[r2SCAN+rVV10] Ca3SnTe4 (R-3m): B0 = 43 GPa
[r²SCAN] Ti3Be2C4 (R-3m): D_calc = 4.29 g/cc, formation energy ΔEcp relative to the most competing phases = 6 meV per atom, atomisation energy per atom = 6.53 eV per atom, density of states at the Fermi energy = 0.12 per eV per atom
[r2SCAN+rVV10] MgMoOs2 (Fm-3m): volume per atom = 14.6 A^3/atom
[phonons alone in r2SCAN, at 300 K] Nb2Si3As (P4mm), spin-orbit: if heavy: r2SCAN electron-phonon resistivity at 300 K, SOC-corrected where applicable = 21.26 μΩ·cm, r2SCAN electron mean free path at 300 K, including any spin-orbit correction = 12.0 nm
[HSE] TlBa2Sr2V3O12 (I41/acd): calculated smallest valence-to-conduction band separation at the same k-point = 4.21 eV, calculated band gap with SOC = 4.08 eV
[r²SCAN] YScTe2Se2 (P21), temperature: 300: maximum directional lattice thermal conductivity at 300 K from the Boltzmann transport equation with r2SCAN = 1.02 W/m-K, κL (avg., isotopically pure, 300 K, r2SCAN-BTE) = 0.79 W/m-K, relative weight of four-phonon processes in the scattering of heat-conducting phonons at 300 K (r2SCAN Boltzmann transport) = 9.7 %, Λ50 at 300 K (phonon BTE, r2SCAN) = 4.6 nm, lattice contribution to the thermal conductivity along a at 300 K (Boltzmann transport, r2SCAN functional) = 0.81 W/m-K, κL along b at 300 K (r2SCAN, phonon BTE) = 0.56 W/m-K
[HSE] CsYZnSe3 (Cmcm): calculated smallest valence-to-conduction band separation at the same k-point = 3.13 eV; vs experiment: band gap 2.41 eV ((010) face, optical)
[r²SCAN] CoMoN2 (P63/mmc): maximum local moment m_max = 2.26 μB, magnetization = 0.00 T, ferromagnetic stabilization energy relative to the lowest competing magnetic order = -79 meV per magnetic atom
[r²SCAN] L10 MnGa (P4/mmm): D_calc = 7.33 g/cc, formation energy ΔEcp relative to the most competing phases = -50 meV per atom, atomisation energy per atom = 3.27 eV per atom, density of states at the Fermi energy = 0.33 per eV per atom
[r2SCAN+rVV10] C14H24 (C2/m), (0 2 1) face: surface energy σ = 0.07 J/m^2
[r2SCAN+rVV10] CaMgPdSn (F-43m): D_calc = 5.92 g/cc, formation energy ΔEcp relative to the most competing phases = 227 meV per atom, atomisation energy per atom = 3.50 eV per atom, density of states at the Fermi energy = 0.21 per eV per atom
[r2SCAN+rVV10] RuI3 (Pmmn), (010) surface: surface energy σ = 0.15 J/m^2
[Boltzmann equation in PET-MAD, on a structure that the potential relaxed and DFT didn't] ZnS (F-43m), temperature: 300: average lattice thermal conductivity at 300 K from the Boltzmann transport equation with a machine-learned potential = 44.97 W/m-K, lattice thermal conductivity (LTC) along the highest-LTC direction, MLFF-based BTE, 300 K = 44.97 W/m-K, LTC in the most thermally resistive direction at 300 K from the phonon Boltzmann equation with MLIP force constants = 44.97 W/m-K, κL,max/κL,min at 300 K (MLIP, BTE) = 1.00, average lattice thermal conductivity without isotope scattering at 300 K from the Boltzmann transport equation with a machine-learned interatomic potential = 51.68 W/m-K, mean frequency-normalised phonon linewidth at 300 K from MLIP-based Boltzmann transport = 1.83 %; vs experiment: thermal conductivity 27 W/(m K) (300 K)
[HSE] La3BiO7 (Cmcm): calculated smallest valence-to-conduction band separation at the same k-point = 2.99 eV, calculated band gap with SOC = 2.76 eV
[r²SCAN] PbTiWO6 (P21/c): net magnetization = 0.00 μ_B/atom
[r²SCAN] Hf4CN3 (P-3m1): net magnetization = 0.00 μ_B/atom